Simulation summary

Be3ZnSe4 (P-43m, no. 215) by GFN1-xTB (tight binding) => volume 19 Å³ per atom
CsCl-type CoZr by AM05 (remark: not the ground state; without LO-TO splitting) => highest zone-center phonon frequency 184 cm⁻¹
Ga2AlPAs2 (I-4m2, no. 119), +1.6% biaxial strain in the (001) plane by r2SCAN meta-GGA => lattice constant a 4.023 Å, lattice constant c 16.54 Å, density 4.308 g/cm³, mean distance to the nearest neighbour 2.428 Å, shortest distance from As to its first shell of neighbours 2.454 Å, longest distance from As to its first shell of neighbours 2.460 Å
MgTi2Mo (P4/mmm, no. 123) by DFT (PBEsol) (remark: without LO-TO splitting) => highest zone-center phonon frequency 291 cm⁻¹
CdMg2Te3 (Imm2) by DFT (PBEsol) => highest zone-centre vibration of the computed cell 259.9 cm⁻¹
Rb2LiIrBr6 (P-3m1, no. 164) by PET-OMat-S (machine-learned potential) => formation energy -1.3 eV per atom
beta-Li3Sb by PET-MAD-S 1.6 (machine-learned potential) => volume 17 Å³ per atom [measured: volume = 17.64 Å³/atom (diffraction)]
Pb3As4 (P-43m) by DFT (PBEsol) => lowest optical phonon at the zone centre (negative if imaginary) 38.57 cm⁻¹
PdPbF6 (R-3), +2% biaxial strain in the (0001) plane by r2SCAN meta-GGA (remark: doubtful: two programs disagree under PBEsol) => volume 16 Å³ per atom
rhombohedral WS2, +1.2% uniaxial strain along [11-20] by GFN1-xTB (tight binding) (remark: doubtful: it relaxed to a cell whose proportions differ from the given one's by over 8%) => volume 17 Å³ per atom [measured: unstrained WS2 (R3m): volume = 17.74 Å³/atom (diffraction)]
Ga4AlN3Sb2 (R3m, no. 160) by HSE06 hybrid DFT (remark: doubtful) => density of states within about 0.2 eV of the Fermi level 0.128 states/eV per atom
ScHfN2 (R-3m, no. 166) by PET-MAD-S 1.6 (machine-learned potential) (remark: without LO-TO splitting) => highest zone-center phonon frequency 576 cm⁻¹
ZrV3C4 (Pmm2, no. 25), on the lattice of TiV3C4 by DFT (PBEsol) (remark: without LO-TO splitting) => highest zone-center phonon frequency 765 cm⁻¹
CaPdAgGa (R3m, no. 160) by r2SCAN meta-GGA => volume 21 Å³ per atom
Rb2LuBiS4 (P2/m, no. 10), at 4 GPa by PET-OMat-S (machine-learned potential) => volume 26 Å³ per atom
Zr2Ta2CoIrSi4 (C222, no. 21) by MACE-MPA-0 (machine-learned potential) => lowest optical phonon at the zone centre (negative if imaginary) 35.26 cm⁻¹
SrBaPCl (P3m1) by r2SCAN meta-GGA (remark: doubtful: two programs disagree under PBEsol) => hole mass (harmonic mean over directions) 2.298 m_e
YAgSe2 (P212121, no. 19) by HSE06 hybrid DFT => calculated band gap 2.1 eV
MgPd5 (Cmmm, no. 65), at 4.5 GPa by r2SCAN meta-GGA => calculated band gap 0.0 eV
SnSi2 (P2/m, no. 10) by DFT-LDA => calculated band gap 0.0 eV
Rb2CaMgAs2 (P-4m2, no. 115) by DFT (PBEsol) (remark: doubtful) => mean electronic relative permittivity 6.562, long-wavelength refractive index (mean over directions) 2.562
CaO2 (Cmcm, no. 63) by TM (remark: doubtful: it relaxed to a cell whose proportions differ from the given one's by over 8%) => volume 14 Å³ per atom
BaPbTi2O6 (Pmm2, no. 25) by DFT (PBEsol) => formation energy -2.8 eV per atom
Hf3NbC4 (Pmmm, no. 47) by HSE06 hybrid DFT => density of states within about 0.2 eV of the Fermi level 0.151 states/eV per atom